First-principles data

Calculations on face-centered cubic Ar with vdW-DF3-opt1 yield a theoretical minimum direct band gap of 8.562 eV. Experiment gives Ar (Fm-3m) a band gap of 14.2 eV (exciton series limit in absorption and reflection).

Calculations on monoclinic CdK2Cl4 (space group No. 12) with r2SCAN yield a theoretical minimum direct band gap of 4.504 eV.

Calculations on tetragonal Pb4GeS5 (space group No. 79) (-0.8% biaxial strain parallel to (001)) with HSE06 yield a theoretical minimum direct band gap of 1.030 eV and a median photon energy hν for optical transitions of 3.464 eV.

Calculations on trigonal Al2YInN4 (space group No. 156) (+1.5% biaxial strain parallel to (0001)) with HSE06 yield a theoretical minimum direct band gap of 2.421 eV.